ordered Al0.5In0.5Sb0.75As0.25 [Cmm2, no. 35] | r2SCANh | calculated energy band gap 1.06 eV
LuB2, (11-20) slab, ≈10 Å thick, Lu → Zr substitution at the outermost Lu sites | DFT (r2SCAN) | calculated energy band gap 0.00 eV
ordered W0.5Mo0.5S2 [Pmma, no. 51], nanosheet, 1 monolayer | PBE+D3(BJ) | calculated energy band gap 1.79 eV; vs lab value: W0.5Mo0.5S2 (alloy, P63/mmc): optical gap = 1.87 eV (1 layer, reflectance contrast at room temperature)
HfGeO4 [Cmmm, no. 65] | HSE06@PBE | calculated energy band gap 3.18 eV
YGa3O6 [R3, no. 146] | PBE0 | calculated energy band gap 5.42 eV
thorite (ThSiO4) | hybrid DFT (HSE06) | calculated energy band gap 6.99 eV
Ga3P2Sb [P3m1, no. 156], (11-20) face, 6.0 Å slab | DFT (PBEsol) | calculated energy band gap 0.21 eV; vs lab value: Ga3P2Sb (alloy, F-43m): band gap = 1.7 eV (film, spectroscopic ellipsometry)
Ni2Al5 [C2/m, no. 12], (110) face, 10.6 Å slab | revPBE | calculated energy band gap 0.00 eV
ordered Hf0.5Zr0.5GeO4 [P422, no. 89] | hybrid DFT (HSE06) | calculated energy band gap 5.46 eV
PbZrS2F2 [P4mm, no. 99], nanosheet, 1 monolayer | HSE06@PBE | calculated energy band gap 2.84 eV
Mg2SnBr6 [C2/m, no. 12] | r2SCAN+D3(BJ) | calculated energy band gap 2.93 eV
BN [Fmm2] | hybrid DFT (HSE06) | calculated energy band gap 4.71 eV; vs lab value: BN (phase not stated): band gap = 6.4 eV (300 K, indirect)
SnO2 [P42/nmc, no. 137], (100) face, 7.2 Å slab | hybrid DFT (HSE06) | calculated energy band gap 1.62 eV; vs lab value: bulk SnO2 (phase not stated): band gap = 3.6 eV (bulk, approximate)
alpha-quartz SiO2, (0001) face, 9.1 Å slab | PBE0@PBE | calculated energy band gap 6.40 eV; vs lab value: bulk SiO2 (α-quartz, P3121): band gap = 8.9 eV
4H-SnS2, nanosheet, 2-layer-thick film | PBE0@PBE | calculated energy band gap 2.94 eV; vs lab value: bulk SnS2 (4-layer polytype, P63mc): band gap = 2.22 eV (optical absorption)
TaNb [Cmmm] | optB88-vdW | calculated energy band gap 0.00 eV
Al2NP [P3m1, no. 156], (11-20) face, 5.2 Å slab | hybrid DFT (HSE06) | calculated energy band gap 2.30 eV
Rb2ClBr [P4/mmm] | PBE+D3 | calculated energy band gap 4.37 eV
Ca2CuO3, (001) slab, ≈12 Å thick, Ca → Sr substitution at the outermost Ca sites | DFT (r2SCAN) | calculated energy band gap 0.00 eV
Nb [Im-3m], (111) surface, 4.8 Å film | optB88-vdW | calculated energy band gap 0.00 eV; vs lab value: bulk Nb (Im-3m): band gap = 0 eV (a metal, no gap)
Sb2Se2Te [R-3m, no. 166], nanosheet, 1 monolayer | r2SCAN+D3(BJ) | calculated energy band gap 1.04 eV
TiWTa2Ge4Si4 [C222] | WC | calculated energy band gap 0.00 eV
WSSe [R3m, no. 160] | hybrid DFT (HSE06) | calculated energy band gap 1.35 eV; vs lab value: WSSe (R3m): optical gap = 1.77 eV (film, 1 layer, 295 K, micro-photoluminescence peak)
Si2N2O [Cmc21] | HSE06@PBE | calculated energy band gap 6.51 eV
ordered Mg0.5Zn0.5O [P-4m2, no. 115] | AM05 | calculated energy band gap 1.91 eV; vs lab value: Mg0.5Zn0.5O (alloy): band gap = 4.5 eV (film)
ordered Ge0.5Si0.5O2 [P21, no. 4], (100) face, 4.3 Å slab | HSE06@PBE | calculated energy band gap 6.25 eV
TiSnS4, nanosheet | hybrid DFT (HSE06) | calculated energy band gap 0.83 eV
WSeTe [R3m], sheet, 1 layer | PBE+rVV10L | calculated energy band gap 1.43 eV
Ga7AlP3As5 [Pm] | DFT (PBEsol) | calculated energy band gap 0.95 eV
YSc2In2N5 [C2/m, no. 12], (100) face, 14.0 Å slab | HSEsol (remark: doubtful: the gap is so narrow that the bands may be crossed or inverted) | calculated energy band gap 0.14 eV
AgAlO2 [Pna21, no. 33], (010) face, 6.9 Å slab | DFT (PBE) | calculated energy band gap 0.95 eV; vs lab value: AgAlO2 (Pna21): optical gap = 2.8 eV (give or take 0.1, at an unstated temperature, by diffuse reflectance, on a powder)
zinc-blende InP [F-43m, no. 216], (110) face, 12.6 Å slab | GLLB-SC | calculated energy band gap 1.94 eV; vs lab value: bulk InP (sphalerite, F-43m): band gap = 1.35 eV (at Γ)